[r²SCAN] CuAl3 (R-3m), (11-20) surface, 4.2 Å film: WF = 4.41 eV
[DFT-LDA] BaPt2P2 (I4/mmm, No. 139), P_i (q = 0), pure-element reservoirs, 25-atom supercell (remark: doubtful: it includes the strain energy of another functional's geometry): formation energy E_f = 0.93 eV
[SevenNet-0 (machine-learned potential)] double perovskite Sr2ScNbO6 (P21/c, No. 14): average volume per atom = 13.5 Å³ per atom
[HSEsol] Na3BrI2 (Immm, No. 71): computed band-gap energy = 4.42 eV
[PET-OMat-S (machine-learned potential)] AuCuIn (I4mm, No. 107): Hill-averaged shear modulus GH = 15.70 GPa, aggregate Young's modulus Y (VRH) = 44.39 GPa, single-crystal elastic constant C11 = 89.03 GPa, single-crystal elastic constant C12 = 77.18 GPa, single-crystal elastic constant C13 = 82.18 GPa, single-crystal elastic constant C33 = 126.8 GPa
[r2SCAN+SOC] D019 Ti3Sn (P63/mmc), Pb substituting for Sn, 1 in 6: near-Fermi-level density of states (DOS, window half-width ≈ 0.4 eV) = 1.124 states/eV per atom
[GGA-PBEsol] Ag2In5Sn (Cm, No. 8): average volume per atom = 23.0 Å³ per atom
[PBEsol+DMFT] VCr2 (I4/mmm, No. 139): maximum long-time d-shell magnetic moment in the paramagnetic phase = 0.103 Bohr magnetons, max. instantaneous d moment = 1.928 Bohr magnetons, mass enhancement factor = 1.206
[r²SCAN] ScIrGa(001) (Pnma, No. 62), d_slab = 11.2 Å: ⟨dNN⟩ = 2.555 Å, height difference between the highest and lowest nuclei in the film = 10.29 Å, min. internuclear distance = 2.421 Å
[SCAN+rVV10] Cs2PtHgBr6 (I4/mmm, No. 139) (remark: doubtful: it includes the strain energy of another functional's geometry): heat of formation = -1.26 eV per atom
[DD-r2SCANH] stannite silver zinc tin sulfide: computed largest eigenvalue gap in the neighborhood of the Fermi level = 1.644 eV, computed energy separation between the highest filled and lowest empty states = 1.644 eV
[GGA-PBEsol] ScTiRh (P4/nmm, No. 129): near-Fermi-level density of states (DOS, window half-width ≈ 0.4 eV) = 1.011 states/eV per atom
[r²SCAN] Zn2ZrTi2SnO10 (Cm): computed band-gap energy = 2.98 eV
[SOGGA] orthorhombic TiNiSi (Pnma, No. 62), Ni_Ti (q = 0), pure-element reservoirs, 24-atom supercell (remark: doubtful: it includes the strain energy of another functional's geometry): formation energy E_f = 2.06 eV
[HISS] zinc metastannate (ZnSnO3) (Pnc2, No. 30), (010) surface, d_slab = 3.9 Å: computed band-gap energy = 3.14 eV; vs experiment: bulk ZnSnO3 (R-3): optical gap = 3.7 eV (at an unstated temperature, by optical absorption)
[HSE12] arsenic(III) oxide (As2O3), V_O (q = 0) (site 1 of 3) in a sheet, supercell size: 20 atoms: computed largest eigenvalue gap in the neighborhood of the Fermi level = 4.217 eV, computed energy separation between the highest filled and lowest empty states = 4.217 eV
[GGA-PBEsol] Fe4Co8SiGe3 (Pm-3m, No. 221): heat of formation = -0.25 eV per atom
[r²SCAN] LaRh6In5(010) (Cmmm, No. 65), d_slab = 20.4 Å: surface energy γ = 1.35 J m-2
[SevenNet-l3i5 (machine-learned potential)] Cs2CuAuCl6 (I4/mmm, No. 139), Se_Cl (next to 1 Au), 1 in every 18 substituted: energy of substitution = 1.58 eV
[rev-vdW-DF2] LaH2I (P-3m1, No. 164), atomically thin sheet, 1 ML: ionization potential = 6.15 eV
[HSE] CaYPd4In2 (P-6m2, No. 187), Sc_Ca, 1 in every 4 substituted: energy of substitution = -0.22 eV
[r²SCAN] V3Ir2 (Fmmm): a-axis length = 4.140 Å, unit-cell parameter b = 4.146 Å, cell length c = 15.93 Å, crystal density = 13.05 g cm⁻³, ⟨dNN⟩ = 2.536 Å, mean interatomic distance between iridium and its 4 nearest neighbouring atoms = 2.533 Å
[GGA-PBEsol] Ba2Pt6GaAs (R-3m), neutral Pt vacancy, 30-atom cell: near-Fermi-level density of states (DOS, window half-width ≈ 0.4 eV) = 0.385 states/eV per atom
[HSE] famatinite-type Cu3AsSe4, Rh_Cu (site 1 of 2), 1 in every 12 substituted (remark: doubtful: it includes the strain energy of another functional's geometry): energy of substitution = 0.88 eV